Q: What does DFT-r2SCAN give for Cs2 S3 Si1 (#12) (uniaxial strain ∥ [010]: -1.5%)?
A: The lattice constant a is 13.83 Å, the lattice constant b is 7.103 Å, the lattice constant c is 10.04 Å, the density is 3.228 g/cm³, the mean distance to the nearest neighbour is 2.574 Å and the shortest distance from Cs to its first shell of neighbours is 3.482 Å.

Q: What does DFT-r2SCAN give for Au2 Cd1 Mg5 Pt4 (#139) (at 15 GPa)?
A: The lattice constant a is 4.164 Å, the lattice constant c is 20.59 Å, the density is 13.10 g/cm³, the mean distance to the nearest neighbour is 2.664 Å, the shortest distance from Pt to its first shell of neighbours is 2.630 Å and the longest distance from Pt to its first shell of neighbours is 2.944 Å.

Task: estimate the DFT-r2SCAN result for Ge4 Si3 Sn1 (#160).
Answer: lattice constant a 4.019 Å, lattice constant c 39.55 Å, density 4.443 g/cm³ and mean distance to the nearest neighbour 2.422 Å

Q: What does DFT-r2SCAN give for Ba2 Ir1 O4 (#139) (+1% isotropic strain within the (110) plane)?
A: The lattice constant a is 4.016 Å, the lattice constant c is 13.49 Å, the density is 8.105 g/cm³, the mean distance to the nearest neighbour is 2.230 Å, the shortest distance from Ba to its first shell of neighbours is 2.727 Å and the longest distance from Ba to its first shell of neighbours is 2.867 Å.
Experiment gives unstrained Ba2 Ir1 O4 (K2NiF4-type layered perovskite, tetragonal, I4/mmm) a = 4.03, c = 13.333 Å.

Q: What does DFT-r2SCAN give for Cu1 Ge2 Mn1 Y1 (#119)?
A: The lattice constant a is 4.053 Å, the lattice constant c is 10.62 Å, the density is 6.716 g/cm³, the mean distance to the nearest neighbour is 2.600 Å, the shortest distance from Y to its first shell of neighbours is 3.124 Å and the longest distance from Y to its first shell of neighbours is 3.339 Å.

Q: What does DFT-r2SCAN give for Ag1 Mg1 O6 Se2 (#12)?
A: The lattice constant a is 8.337 Å, the lattice constant b is 5.442 Å, the lattice constant c is 6.479 Å, the density is 4.374 g/cm³, the mean distance to the nearest neighbour is 1.768 Å and the β of the conventional cell is 94.11 °.

Task: estimate the DFT-r2SCAN result for Ge5 Sn1 (#156) (at 1.5 GPa).
Answer: lattice constant a 4.094 Å, lattice constant c 10.05 Å, density 5.488 g/cm³, mean distance to the nearest neighbour 2.469 Å, shortest distance from Sn to its first shell of neighbours 2.560 Å and longest distance from Sn to its first shell of neighbours 2.629 Å

Q: What does DFT-r2SCAN give for Ga4 In2 P1 Sb5 (#156) (-1.2% isotropic strain within the (11-20) plane)?
A: The lattice constant a is 4.332 Å, the lattice constant c is 21.19 Å, the density is 5.482 g/cm³, the mean distance to the nearest neighbour is 2.608 Å, the shortest distance from Sb to its first shell of neighbours is 2.624 Å and the longest distance from Sb to its first shell of neighbours is 2.790 Å.

Q: What does DFT-r2SCAN give for Hf1 Ti2 Zn3 (#164)?
A: The lattice constant a is 4.491 Å, the lattice constant c is 5.517 Å, the density is 8.104 g/cm³ and the mean distance to the nearest neighbour is 2.715 Å.

Q: What does DFT-r2SCAN give for Al1 Ga1 In2 O6 (#187) (at 5 GPa)?
A: The lattice constant a is 3.268 Å, the lattice constant c is 11.88 Å, the density is 6.385 g/cm³, the mean distance to the nearest neighbour is 1.946 Å, the shortest distance from O to its first shell of neighbours is 1.852 Å and the longest distance from O to its first shell of neighbours is 2.167 Å.

Q: What does r2SCAN+D3(BJ) give for Bi1 Sb1 Se2 Te1 (#11) (at 2 GPa)?
A: The lattice constant a is 7.160 Å, the lattice constant b is 4.127 Å, the lattice constant c is 9.922 Å, the density is 7.187 g/cm³, the mean distance to the nearest neighbour is 2.817 Å and the shortest distance from Sb to its first shell of neighbours is 2.670 Å.

Task: estimate the DFT-r2SCAN result for Pt1 W1 Zr6 (#139).
Answer: lattice constant a 4.712 Å, lattice constant c 14.95 Å, density 9.271 g/cm³, mean distance to the nearest neighbour 2.928 Å, shortest distance from Pt to its first shell of neighbours 2.878 Å and longest distance from Pt to its first shell of neighbours 2.878 Å